At the PBE level, HoCr2Fe2Si2 in No. 58 shows a formation energy per atom of -0.42 eV per atom.

At the HSE06@PBE level, a sheet of WSSe (+1.6% biaxial strain in its plane) (remark: doubtful) shows an IP of 5.23 eV.

According to MACE-MPA-0 (machine-learned potential), CoNi3SiGe3 in No. 6 (remark: without LO-TO splitting) has an ω_max(Γ) of 329 1/cm.

According to PBE, Zr2NbO6 in No. 71 has an electronic DOS in a window of about ±0.2 eV centered on the Fermi energy of 0.629 states/eV per atom.

At the r2SCAN+rVV10 level, BiTaS2Se2 in No. 156 (at a pressure of 1.5 GPa) shows an electronic DOS in a window of about ±0.2 eV centered on the Fermi energy of 0.664 states/eV per atom.

According to PW91, alpha-lead fluoride in No. 62 has a calculated direct gap Eg,dir of 4.586 eV. Measurements on PbF2 (Fm-3m) find a band gap of 5.84 eV (298 K, reflectance).

According to PBE, GeF2 (germanium difluoride) in No. 19 (uniaxial strain ∥ [001]: +1.5%) has an electron effective mass of 1.17 m0.

At the PBE0@PBE level, TlAlSe2 in No. 140 shows a calculated Eg of 1.44 eV.

At the PBEsol level, Sn3N4 (tin nitride) in No. 159 (remark: doubtful) shows a hole effective mass (harmonic mean over directions) of 1.443 m0.

According to PBEsol, LuAlO3 (LuAP) in No. 161 has an electron effective mass of 0.38 m0.

At the MACE-MPA-0 (machine-learned potential) level, Rb2NaFeF6 in No. 225 shows an average volume per atom of 16.6 A^3/atom. In the lab, it shows a volume of 15.15 Å³/atom (293 K, diffraction).

At the LDA level, Al2NP in No. 160 (biaxially strained by +1% in the (11-20) plane) shows an average volume per atom of 14.8 A^3/atom.

At the HSE06@PBE level, calcite-type GaBO3 in R-3c (-1.5% uniaxial strain along [1-100]) shows a calculated Eg of 6.11 eV.

At the r²SCAN level, Ga2NP in No. 164 shows a theoretical density of 5.872 g/cm³, an average nearest-neighbor distance ⟨dNN⟩ of 2.288 Å, an a-axis lattice constant of 3.111 Å, a unit-cell edge length c of 6.222 Å and a ⟨d⟩ from the Ga site to its 3 NNs of 2.189 Å.

At the PBE level, ordered AlSb0.25As0.75 in No. 215 (biaxially strained by +2.25% in the (001) plane) shows a calculated Eg of 0.57 eV.

At the MACE-MPA-0 (machine-learned potential) level, Pb3C2Ge in Imm2 shows an average volume per atom of 22.3 A^3/atom.

According to LDA, FePt2Ni5 in No. 123 has a calculated Eg of 0.00 eV.

According to rigid-ion Morse (force field), ordered Mg0.4Zn0.6O in No. 119 has an average volume per atom of 11.8 A^3/atom.

At the rev-vdW-DF2 level, PbAl2Te4 in No. 97 shows a calculated Eg of 0.77 eV.

According to PBE0, LuBi2FeO6 in No. 146 has a calculated Eg of 4.00 eV.

According to PET-OMat-S (machine-learned potential), MgCdSSe in No. 25 has a formation energy per atom of -0.98 eV per atom.

At the PBE level, CsCl-type CuY shows a C44 of 36.20 GPa, a Drude ħω_p (rms average over x, y and z) of 5.042 eV, an orientationally averaged ρλ figure of merit of 11.64 10⁻¹⁶ Ω m², an isotropic Poisson ratio (VRH) of 0.293, a polycrystalline longitudinal elastic wave velocity vl of 4.378 km/s and a transverse acoustic velocity vT in polycrystalline form of 2.370 km/s. When CuY (Pm-3m) is measured, the C44 is 32.3 GPa (300 K, experiment quoted from Morris et al. 2004) and the Poisson's ratio is 0.3 (from measured elastic constants).

According to PBE, ordered MnSe0.5Te0.5 in No. 187 has an a-axis lattice constant of 3.929 Å, a unit-cell edge length c of 6.367 Å, a theoretical density of 6.173 g/cm³ and an average nearest-neighbor distance ⟨dNN⟩ of 2.740 Å.

According to LDA, Sr2ZrTiO6 in No. 38 (remark: doubtful: it includes the strain energy of another functional's geometry) has a formation energy per atom of -3.69 eV per atom.

According to PBE+D3(BJ), delafossite copper aluminum oxide in No. 166 has an average volume per atom of 10.0 A^3/atom. In the lab, it shows a volume of 10.04 Å³/atom (diffraction).

According to PBEsol, ordered Mg0.5Zn0.5O in No. 38 has a formation energy per atom of -2.08 eV per atom.

At the PBEsol level, InGaO3 in No. 161 (biaxially strained by +2% in the (10-10) plane) shows an electron effective mass of 0.17 m0.

According to HSE06@PBE, a 2D sheet of SnTe (tin telluride) has a calculated direct gap Eg,dir of 1.014 eV.

According to PBEsol, B2 aluminum antimonide has an average volume per atom of 21.7 A^3/atom. Experiment gives AlSb (F-43m) a volume of 28.86 Å³/atom (diffraction).

At the vdW-DF level, fluorite-type CoSi2 in Fm-3m (-3% biaxial strain in the (001) plane) shows an electronic DOS in a window of about ±0.2 eV centered on the Fermi energy of 0.381 states/eV per atom, an avg. Fermi velocity vF of 6.774 10⁵ m/s, a strain energy of 12.77 meV/atom and a mean biaxial stress (tension positive) of -5.066 GPa.

According to LDA, ferroelectric orthorhombic hafnium oxide (biaxially strained by -0.75% in the (001) plane) has a calculated Eg of 4.30 eV. Measurements on unstrained HfO2 (phase not stated) find a band gap of 6.0 eV.

At the r²SCAN level, CdZnSc4O8 in No. 216 shows an average volume per atom of 12.6 A^3/atom.